Calculated properties

YbMg2Sb2 [P-3m1] was studied in DFT-r2SCAN (remark: 4f levels left out), where its theoretical band-gap energy equals 1.06 eV.
Sc$_{4}$PbSrO$_{8}$ [Amm2] was studied in MACE-MPA-0 (machine-learned potential), where its G$_{VRH}$ equals 65.32 GPa, its E$_{Hill}$ equals 167.7 GPa, its VRH Poisson's ratio equals 0.284, its isotropic aggregate V$_{P}$ equals 6.298 km/s, its aggregate shear-wave velocity V$_{S}$ equals 3.460 km/s and its Debye temperature Θ$_{D}$ from the average sound velocity equals 487.1 K.
GeSi4 [Imma] was studied in PET-MAD-S 1.6 (machine-learned potential), where its cell volume per atom equals 20.6 Å^3/atom.
Experiment gives Al0.5Ga1.5O3 (alloy, monoclinic beta, C2/m) a band gap of 5.15 eV (film, XPS energy loss onset). Within DFT-PBEsol, AlGa$_{3}$O$_{6}$ [R3] is found to have a theoretical band-gap energy of 2.87 eV.
Within LDA+U, MoSnCdO$_{6}$ [P312] is found to have a cell volume per atom of 12.3 Å^3/atom.
AuPt [Pm$\bar{3}$m] was studied in DFT-PBEsol, where its enthalpy of formation equals 0.13 eV/atom.
Within DFT (LDA), LaBiFe2O6 [R3] (no spin) is found to have a DOS within ~0.2 eV of E$_{F}$ of 1.294 states/eV per atom.
Within LCBOP (force field), a sheet of C (+2.4% biaxial strain in its plane) (remark: without LO-TO splitting) is found to have a maximum zone-center phonon frequency (no LO-TO splitting) of 1348 cm-1.